Ni1 Rb2 S2 (Immm, No. 71) was studied in r²SCAN, where its lattice parameter a equals 3.450 angstrom, its lattice parameter b equals 7.307 angstrom, its c equals 9.864 angstrom, its D_calc equals 3.923 g/cm^3, its ⟨dNN⟩ equals 2.697 angstrom and its min. internuclear distance equals 2.252 angstrom.

TaW5 (C2/m) was studied in r²SCAN, where its lattice parameter a equals 10.09 angstrom, its lattice parameter b equals 3.186 angstrom, its c equals 6.374 angstrom, its D_calc equals 18.81 g/cm^3, its ⟨dNN⟩ equals 2.743 angstrom and its lattice angle β of the conventional cell equals 108.5 °.

Experiment gives K7NbAs4 (Pmn21) a = 10.192, c = 8.306 Å (on the paper's own axes). K7NbAs4 (Pmn21) was studied in r²SCAN, where its lattice parameter a equals 10.24 angstrom, its lattice parameter b equals 9.163 angstrom and its c equals 8.319 angstrom.

Within r²SCAN, NbRu2Fe (P4/mmm) is found to have a lattice parameter a of 3.116 angstrom and a c of 6.011 angstrom.

Within HSE, a Pt(Ga) center in Ga2 Se2 Te1 (I4₁md, No. 109) (on 1 of 16 sublattice sites) is found to have a lattice parameter a of 7.398 angstrom, a c of 10.83 angstrom, a mean dopant–neighbour distance over the 4 closest atoms of 2.490 angstrom and a volumetric strain based on volume per atom of 0.340 %.

Al substituting for Pb (next to 5 S and 1 Se) in Pb3S2Se (P4/mmm) (1 in 12) was studied in r²SCAN (remark: doubtful: the cells may differ in a second way, such as a distortion that only some of them made, so their differences needn't come from the stated change), where its lattice parameter a equals 4.311 angstrom, its c equals 17.80 angstrom and its volumetric strain based on volume per atom equals -0.509 %.

A Ga(B) center in platinum monoboride (R3̄m, No. 166) (on 1 of 14 sublattice sites) was studied in r²SCAN, where its lattice parameter a equals 3.176 angstrom, its c equals 16.76 angstrom, its mean dopant–neighbour distance over the 7 closest atoms equals 2.405 angstrom and its volumetric strain based on volume per atom equals 4.945 %.

A Se(S) center (next to 2 In, 3 Na and 1 Tl) in In1 Na2 S4 Tl1 (P2/m, No. 10) (on 1 of 16 sublattice sites) was studied in r²SCAN, where its lattice parameter a equals 6.729 angstrom, its lattice parameter b equals 3.882 angstrom, its c equals 7.045 angstrom, its mean dopant–neighbour distance over the 6 closest atoms equals 2.856 angstrom and its volumetric strain based on volume per atom equals 0.904 %.

TaNbN2 (P-62m) was studied in r²SCAN, where its lattice parameter a equals 5.100 angstrom and its c equals 5.762 angstrom.

Y3Mn2Ge7 (Cmmm) was studied in r²SCAN, where its lattice parameter a equals 4.233 angstrom, its lattice parameter b equals 25.01 angstrom and its c equals 4.244 angstrom.

Within HSE, Ag1 Cl2 Cs1 (P4/nmm, No. 129) is found to have a lattice parameter a of 5.107 angstrom, a c of 9.989 angstrom, a D_calc of 3.973 g/cm^3, a ⟨dNN⟩ of 2.821 angstrom and a min. internuclear distance of 2.536 angstrom.

B2 Cu1 O5 Ra1 (C2, No. 5) was studied in r²SCAN, where its lattice parameter a equals 6.536 angstrom, its lattice parameter b equals 9.220 angstrom, its c equals 4.187 angstrom and its lattice angle β of the conventional cell equals 96.14 °.